Simulation summary

the CaAg$_{2}$GeF$_{8}$ (010) surface [Cmmm] (11.4 Å thick) was studied in HISS, where its electron affinity χ equals 3.35 eV.
Within DFT-LDA, the TiVAl$_{2}$ (110) surface [P4/mmm] (3.8 Å thick) is found to have a work function Φ of 3.94 eV.
the SrPt$_{2}$InSb (010) surface [P2$_{1}$/m] (6.8 Å thick) was studied in hybrid DFT (HSE06) (remark: doubtful: it includes the strain energy of another functional's geometry), where its surface energy equals 0.87 J/m^2.
A Rh dopant on a Co site in a sheet of AuCoF$_{6}$ (1 in every 4 substituted) was studied in DFT (PBEsol), where its electron affinity χ equals 7.40 eV.
the Ta$_{3}$Al$_{2}$ (100) surface [P4/mbm] (13.8 Å thick) was studied in DFT (r2SCAN), where its theoretical VBM–CBM gap equals 0.00 eV.
Within r2SCAN+D3(BJ), a neutral In interstitial in ordered In$_{0.125}$Ga$_{0.875}$Te$_{0.25}$Se$_{0.75}$ [P3m1] (48 atoms per supercell, pure elements as reference) is found to have a formation energy E$_{f}$ of 1.68 eV.
Within DFT (PBEsol), ordered Sc$_{0.4}$In$_{0.6}$N [R3m] is found to have a Debye temperature Θ$_{D}$ from the average sound velocity of 394.7 K.
Within DFT (r2SCAN), LaIr$_{4}$B$_{4}$ [P4$_{2}$/n] is found to have a lattice parameter along the a axis of 7.717 angstrom and a lattice parameter c of 3.961 angstrom. In the lab, it shows a = 7.672, c = 3.974 Å (diffraction).
A neutral Rb-on-Ag antisite defect in Rb$_{2}$AgCrCl$_{6}$ [Fm$\bar{3}$m] (40-site supercell) was studied in r2SCAN+rVV10, where its net spin magnetic moment per cell equals 12 μ_B and its largest local spin magnetic moment μ$_{spin}$ equals 2.838 μ_B.
the MgLaAu₂Zn₂ (112̄0) surface [P3̄m1] (thickness t = 8.9 Å) was studied in DFT (PBEsol), where its surface energy equals 1.11 J/m^2.
Within DFT (PBEsol), a neutral Sc vacancy defect (site 4 of 4) in ordered Sc$_{0.875}$Ga$_{0.125}$N [C2/m] (32 atoms per supercell, pure elements as reference) (remark: doubtful) is found to have a formation energy E$_{f}$ of 9.36 eV.
The (010) surface of MnFe7 [Cmmm] (3.9 Å film) was studied in DFT (r2SCAN) (remark: doubtful), where its work function Φ equals 4.73 eV.